First-principles data

[DFT (PBEsol)] L12 Au3Pd: lattice constant a = 4.028 Å, density = 17.72 g/cm³, mean distance to the nearest neighbour = 2.848 Å, shortest distance between two atoms = 2.848 Å
[r2SCAN meta-GGA] copper indium gallium oxide (Cu4InGa3O8) [P2/m, No. 10]: lattice constant a = 5.305 Å, lattice constant b = 3.044 Å, lattice constant c = 11.47 Å
[DFT-LDA] palladium disulfide (PdS2) [Pbca, No. 61]: lattice constant a = 5.467 Å, lattice constant b = 5.529 Å, lattice constant c = 6.978 Å, density = 5.371 g/cm³, mean distance to the nearest neighbour = 2.155 Å, shortest distance between two atoms = 2.077 Å [lab value: a = 5.46, b = 5.541, c = 7.531 Å (powder, on the paper's own axes), density 4.91 g/cm³]
[DFT (PBE)] GaAl2N3 [Pmmm], Sc substituting for Al (site 1 of 3), 1 in 16: lattice constant a = 2.943 Å, lattice constant b = 4.162 Å, lattice constant c = 8.837 Å, mean distance from the doped site to its 6 nearest neighbours = 2.173 Å, change in volume per atom = 1.567 %
[r2SCAN meta-GGA] Al3AsBiSb [P3m1, No. 156], point defect Ga(Al) (next to 1 As and 3 Sb), 1 out of 12: lattice constant a = 4.290 Å, lattice constant c = 10.53 Å, mean distance from the doped site to its 4 nearest neighbours = 2.598 Å, change in volume per atom = -0.165 %
[rVV10] GaInSSe [P-6m2, No. 187], point defect Sb(Se), 1 out of 8: lattice constant a = 3.935 Å, lattice constant c = 16.15 Å, mean distance from the doped site to its 3 nearest neighbours = 2.617 Å, change in volume per atom = 1.392 %
[r2SCAN meta-GGA] hexagonal CsMgCl3 [P63/mmc]: lattice constant a = 7.294 Å, lattice constant c = 6.164 Å [lab value: a = 7.269, c = 6.187 Å (hexagonal, CsNiCl3 type, single crystal, X-ray diffraction)]
[DFT (PBEsol)] hafnium ruthenium bismuth arsenide (Hf3Ru3BiAs2) [P3, No. 143]: lattice constant a = 6.719 Å, lattice constant c = 3.917 Å
[r2SCAN meta-GGA] Rb2O6IBr [R3m]: lattice constant a = 6.318 Å, lattice constant c = 16.03 Å
[DFT (PBEsol)] AsCuO6Sr2 [Fm-3m, No. 225]: lattice constant a = 7.674 Å
[DFT (PBE)] ScGaN2 [Pmmn]: lattice constant a = 3.114 Å, lattice constant b = 4.490 Å, lattice constant c = 6.116 Å
[DFT (PBE)] Ni-Sn compound Ni3Sn4 [C2/m, No. 12]: lattice constant a = 12.31 Å, lattice constant b = 4.101 Å, lattice constant c = 5.271 Å, density = 8.415 g/cm³, mean distance to the nearest neighbour = 2.612 Å, β of the conventional cell = 105.1 ° [lab value: a = 12.214, b = 4.06, c = 5.219 Å (diffraction, on the paper's own axes), density 8.65 g/cm³ (298 K)]
[DFT (PBE)] copper titanium sulfide (CuTi2S4) [I4_1/amd, No. 141], point defect Fe(Cu), 1 out of 4: lattice constant a = 7.086 Å, lattice constant c = 10.03 Å, mean distance from the doped site to its 4 nearest neighbours = 2.235 Å, change in volume per atom = 0.104 %
[DFT (PBE)] niobium titanium nitride (Nb3TiN4) [P-6m2, No. 187], point defect C(N) (next to 6 Nb), 25% C-doped: lattice constant a = 2.973 Å, lattice constant c = 11.31 Å, mean distance from the doped site to its 6 nearest neighbours = 2.232 Å, change in volume per atom = 1.480 %
[PBE+D3(BJ)] Bi3InS3Se3 [Cm], Cl substituting for Se (next to 6 Bi), 1 in 9: lattice constant a = 7.072 Å, lattice constant b = 4.009 Å, lattice constant c = 18.63 Å, mean distance from the doped site to its 6 nearest neighbours = 3.143 Å, change in volume per atom = 0.783 %
[DFT (PBEsol)] Ru-Co-Ni compound Ru3CoNi4 [P2/m, No. 10], point defect Cu(Ni) (next to 4 Ni and 8 Ru), 1 out of 16: lattice constant a = 4.439 Å, lattice constant b = 2.525 Å, lattice constant c = 8.422 Å, mean distance from the doped site to its 12 nearest neighbours = 2.567 Å, change in volume per atom = 0.315 %
[DFT (PBE)] cubic antiperovskite Ca3GeO [Pm-3m]: lattice constant a = 4.742 Å, density = 3.252 g/cm³, mean distance to the nearest neighbour = 2.567 Å, mean distance from Ge to its 12 nearest neighbours = 3.353 Å [lab value: a = 4.728 Å (diffraction)]
[DFT (PBEsol)] Ga2Al3P5 [Cm]: lattice constant a = 6.683 Å, lattice constant b = 19.30 Å, lattice constant c = 3.859 Å
[r2SCAN meta-GGA] AlAsInP [Pmm2, No. 25]: lattice constant a = 4.070 Å, lattice constant b = 4.097 Å, lattice constant c = 5.794 Å
[DFT (PBEsol)] La2ZnTiO6 [R-3]: lattice constant a = 5.605 Å, lattice constant c = 13.34 Å
[DFT (PBEsol)] GeSiTi2 [P-6m2, No. 187]: lattice constant a = 3.475 Å, lattice constant c = 6.477 Å, density = 4.817 g/cm³, mean distance to the nearest neighbour = 2.567 Å, shortest distance between two atoms = 2.556 Å
[DFT (PBE)] AsMoP3W [Cm, No. 8], point defect Se(As), 16.7% Se-doped: lattice constant a = 8.691 Å, lattice constant b = 3.230 Å, lattice constant c = 7.559 Å, mean distance from the doped site to its 6 nearest neighbours = 2.592 Å, change in volume per atom = 0.331 %
[DFT (PBEsol)] Ti2VPt [Fm-3m], Ag substituting for Pt, 1 in 8: lattice constant a = 6.177 Å, mean distance from the doped site to its 8 nearest neighbours = 2.719 Å, change in volume per atom = 0.665 %
[DFT (PBEsol)] Ga2CO [R3m], F substituting for O, 1 in 7: lattice constant a = 3.327 Å, lattice constant c = 15.78 Å, mean distance from the doped site to its 4 nearest neighbours = 2.260 Å, change in volume per atom = 2.221 %
[DFT (PBE)] fergusonite lanthanum niobate [C2/c, No. 15], point defect Y(La), 1 out of 4: lattice constant a = 7.588 Å, lattice constant b = 11.55 Å, lattice constant c = 5.369 Å, mean distance from the doped site to its 8 nearest neighbours = 2.417 Å, change in volume per atom = -3.228 %
[DFT (PBEsol)] barium scandium oxide (Ba3Sc2O6) [I4/mmm, No. 139]: lattice constant a = 4.121 Å, lattice constant c = 21.17 Å, density = 5.524 g/cm³, mean distance to the nearest neighbour = 2.195 Å, shortest distance between two atoms = 1.948 Å
[DFT (PBEsol)] rock-salt lithium hydride (remark: doubtful): lattice constant a = 3.981 Å [lab value: a = 4.1 Å]
[DFT (PBE)] zirconium tin carbide (ZrSnC2) [P3m1, No. 156]: lattice constant a = 3.624 Å, lattice constant c = 23.18 Å
[DFT (PBE)] bcc iron, point defect Hf(Fe), 12.5% Hf-doped: lattice constant a = 2.934 Å, mean distance from the doped site to its 8 nearest neighbours = 2.541 Å, change in volume per atom = 9.899 %
[DFT (PBE)] copper indium diselenide (CuInSe2) [R3m, No. 160], point defect I(Se) (next to 1 Cu and 3 In), 7.14% I-doped: lattice constant a = 4.195 Å, lattice constant c = 20.58 Å, mean distance from the doped site to its 4 nearest neighbours = 3.022 Å, change in volume per atom = 2.739 %
[r2SCAN meta-GGA] Cd3S2Se [I-4m2, No. 119]: lattice constant a = 4.218 Å, lattice constant c = 17.87 Å
[DFT (PBE)] niobium nitride (NbN), thin (11-20)-oriented layer, thickness: approx. 8 Å: lattice constant a = 5.168 Å, lattice constant b = 5.567 Å, mean distance to the nearest neighbour = 2.110 Å, height between the outermost atoms = 5.918 Å